Calculated properties

Pd3Sn [Fm-3m]
functional: DFT (r2SCAN)
volume per atom: 16.1 A^3/atom
measured: Pd3Sn (Pm-3m): volume 15.71 Å³/atom (diffraction)

orthorhombic C₂SiTaTi₃ [Cmcm, no. 63]
functional: vdW-DF3-opt2
near-Fermi-level density of states (DOS, window half-width ≈ 0.4 eV): 0.417 states/eV per atom